Computed values

[PET-MAD-S 1.6 (machine-learned potential)] ordered AlP₀.₅As₀.₅ in P-4m2: volume = 21.7 Å³ per atom
[PBE] CN₃Ti₄ in P4/mmm: volume = 9.7 Å³ per atom
[MACE-MPA-0 (machine-learned potential)] theta-TaN in P-6m2: volume = 10.9 Å³ per atom [measured: volume = 10.78 Å³/atom (diffraction)]
[PET-OMat-S (machine-learned potential)] Ba₂O₆SnTi in P4/mmm, -0.75% biaxial strain in the (001) plane: volume = 13.8 Å³ per atom
[MACE-MPA-0 (machine-learned potential)] LuO₈ScTa₂ in I-4: volume = 11.7 Å³ per atom
[MACE-MPA-0 (machine-learned potential)] YGaAl2N4 in Pm: volume = 12.7 Å³ per atom
[CHGNet 0.3.0 (machine-learned potential)] ThCr2Si2-type Ir₂LuSi₂: volume = 16.3 Å³ per atom
[PET-MAD-S 1.6 (machine-learned potential)] ordered Ba₀.₅Sr₀.₅TiO₃ in Imm2, +2.4% uniaxial strain along [100]: volume = 12.7 Å³ per atom
[LDA] MgO (magnesium monoxide): volume = 9.0 Å³ per atom [measured: volume = 9.31 Å³/atom (296 K, diffraction)]
[PBE] ordered MgGe₀.₅Sn₀.₂₅Si₀.₂₅N₂ in P1: volume = 12.3 Å³ per atom
[MACE-MPA-0 (machine-learned potential)] B1 indium mononitride: volume = 12.9 Å³ per atom [measured: InN (P63mc): volume = 15.39 Å³/atom (diffraction)]
[PBEsol] ordered CuMnP₀.₂₅As₀.₇₅ in Amm2, -2% biaxial strain in the (001) plane (remark: not the ground state): volume = 12.7 Å³ per atom
[LDA] MoO₃ (molybdic oxide) in Cmcm, at 2 GPa: volume = 11.5 Å³ per atom [measured: MoO3 (Pnma) at ambient pressure: volume = 12.68 Å³/atom (293 K, diffraction)]
[PET-OMat-S (machine-learned potential)] AgNi₅Sn₂ in Amm2: volume = 13.9 Å³ per atom
[r2SCAN+D3(BJ)] ordered Cd₀.₂₅Zn₀.₇₅S in P-43m: volume = 20.6 Å³ per atom
[rev-vdW-DF2] GeO₃Ti in R-3, -2% biaxial strain in the (0001) plane: volume = 13.8 Å³ per atom
[LDA] Se (elemental selenium) in C2/m: volume = 22.3 Å³ per atom [measured: Se (P21/c): volume = 30.28 Å³/atom (diffraction)]
[BLYP] AlB2-type vanadium diboride in P6/mmm, -2% biaxial strain in the (0001) plane: volume = 8.0 Å³ per atom [measured: unstrained VB2 (P6/mmm): volume = 7.82 Å³/atom (diffraction)]
[SevenNet-l3i5 (machine-learned potential)] HfNiSi₂ in Pmma: volume = 14.9 Å³ per atom
[PBE] HINi in P6₃/mmc, +1.5% uniaxial strain along [0001]: volume = 18.3 Å³ per atom
[Tersoff (force field)] 2H-SiC in P63mc: volume = 10.4 Å³ per atom [measured: volume = 10.34 Å³/atom (diffraction)]
[LDA] Cd₃Zr in Pm-3m: volume = 19.6 Å³ per atom [measured: Cd3Zr (P4/mmm): volume = 20.99 Å³/atom (diffraction)]
[PBE+D3(BJ)] ordered In₀.₇₅Ga₀.₂₅Se₀.₇₅S₀.₂₅ in P3m1, +2.25% biaxial strain in the (0001) plane: volume = 28.2 Å³ per atom
[r2SCAN] rutile hafnium dioxide in P4₂/mnm: volume = 12.4 Å³ per atom [measured: HfO2 (P21/c): volume = 11.53 Å³/atom (diffraction)]